formula  symmetry  case  theory  remark  result  measured
CSi7  R3  -  GFN1-xTB (tight binding)  -  atomic volume 17.3 Å³ per atom  -
HfSe₃TeW  P3m1  cell parameters taken from WTiSe₃Te  rVV10  without LO-TO splitting  highest optical phonon frequency at Γ 278 cm⁻¹  -
Ir₂Nb₃V₃  R32  -  HSE  -  theoretical band gap 0.00 eV  -
gallium(II) sulfide  Pnnm  uniaxial strain ∥ [100]: +2%, transverse dimensions constant  GGA-PBEsol  -  low-frequency dielectric constant 11.3  unstrained GaS (P63/mmc): static permittivity 8.63 (average over crystal directions)
S₄Se₂VZr₂  C2/m  -  LDA  doubtful: it includes the strain energy of another functional's geometry  mixing enthalpy with respect to P-31m VZr₂S₆ and P-31m VZr₂Se₆ 1.780 meV atom⁻¹  -
CsVOBrCl3  P1  +2% biaxial strain in the (100) plane  GGA-PBEsol  -  atomic volume 28.6 Å³ per atom  -
Mo₃TaTi₂  P4/mmm  -  GGA-PBEsol  -  DOS near E_F (about ±0.2 eV) 1.486 states/eV per atom; free-carrier plasma energy averaged over all directions 7.453 eV; ħω_p,ab 7.567 eV; ħω_p,c 7.220 eV; orientation-averaged ρλ product 4.782 10⁻¹⁶ Ω m²; bulk resistivity × MFP, basal plane 4.540 10⁻¹⁶ Ω m²  -
Ir₃Mo  Pm-3m  -  r²SCAN  -  resistivity ρ at 300 K 16.4 μΩ cm  -
Al₃InP₂Sb₂  P-4m2  -  r²SCAN  -  formation enthalpy -0.37 eV atom⁻¹  -
AlCsS₂  C2/c  -  r²SCAN  -  cell length a 7.541 Å; b-axis length 12.40 Å; unit cell dimension c 5.790 Å; density 2.970 g/cm3; mean nearest-neighbour distance 2.614 Å; conventional unit-cell parameter β 112.2 °  -
yttrium monocarbide  R-3m  -  OFR2  -  DOS near E_F (about ±0.2 eV) 0.455 states/eV per atom; average Fermi velocity 3.271 10⁵ m/s  -
CsCl-type potassium hydride  Pm-3m  (001)-plane biaxial strain: +1.2%  r²SCAN  doubtful  mean nearest-neighbour distance 2.940 Å; shortest center-to-vertex distance in the H coordination polyhedron 2.940 Å; longest H–X distance (X = first-shell neighbor) 2.940 Å  -
HfTiNS  P63mc  -  MACE-MPA-0 (machine-learned potential)  -  C44 93.04 GPa; isotropic Poisson ratio (VRH) 0.246; longitudinal sound speed in the polycrystalline material 5.570 km s⁻¹; shear sound speed (polycrystalline) 3.233 km s⁻¹; Θ_D (elastic) 450.4 K  -
AsSc₂  P-62m  -  GGA-PBEsol  -  theoretical band gap 0.00 eV  -
Ta3Cu  Pm-3n  on the lattice of Ta3Au  LDA  -  DOS near E_F (about ±0.2 eV) 1.391 states/eV per atom  -
Ti2TaGe  Fm-3m  -  MS-B86bl  -  atomic volume 16.1 Å³ per atom  -
Re₂S₃Se  Pm  -  LDA  -  atomic volume 17.7 Å³ per atom  -
2H-zinc selenide  -  -  r2SCANh  -  theoretical smallest direct gap 2.530 eV  band gap 2.8 eV (wurtzite, 300 K, direct)
CdNi₂Pt₃  P4/mmm  -  r²SCAN  doubtful: the result may have an error that comes from the set-up or the analysis  lowest ω_opt(Γ) (< 0 if imaginary) -60.51 cm⁻¹  -
Hf3In  Fmmm  -  r²SCAN  -  theoretical band gap 0.00 eV  -
InN₆Y₅  P2/m  -  vdW-DF2  -  theoretical band gap 0.83 eV  -
Ba₂La₂O₂SSe₂  C2/m  -  HSE  doubtful  hole conductivity effective mass (directional harmonic mean) 1.194 m₀  -
Cu2Si  Fm-3m  -  PET-OMat-S (machine-learned potential)  -  longitudinal sound speed in the polycrystalline material 5.251 km s⁻¹; shear sound speed (polycrystalline) 2.564 km s⁻¹; Θ_D (elastic) 355.3 K  -
OS₈W₃  Cmmm  under an applied pressure of 2 GPa  GFN1-xTB (tight binding)  -  atomic volume 26.0 Å³ per atom  -
Au₄GaHf₄In₃  P-43m  -  LDA  -  conduction-band effective mass 0.33 m₀  -
BaMn₂Sb₂  I4/mmm  +3% [100] uniaxial strain  MACE-MPA-0 (machine-learned potential)  not the ground state  ΔE vs. the undeformed cell 3.895 meV atom⁻¹; uniaxial stress (+ tensile, − compressive) 1.609 GPa  -
KLi₂RbSe₂  P4mm  (110)-plane biaxial strain: -1.5%  r2SCAN+D3(BJ)  -  theoretical smallest direct gap 3.300 eV  -
Cu₁₀InSn  C2/m  (010)-plane biaxial strain: -2.4%  PET-MAD-S 1.6 (machine-learned potential)  without LO-TO splitting  highest optical phonon frequency at Γ 245 cm⁻¹  -
In6GaAlSb8  R3m  -  GGA-PBEsol  without LO-TO splitting  highest optical phonon frequency at Γ 305 cm⁻¹  -
O₈PdSrV₂  P-3  -  r2SCAN+D3(BJ)  -  atomic volume 13.1 Å³ per atom  -
CsRb2InBr3Cl  Pm  +1.6% biaxial strain in the (001) plane  TASK  -  theoretical smallest direct gap 5.157 eV  -
Fe2AlGe  P4/mmm  -  OFR2  -  atomic volume 11.3 Å³ per atom  -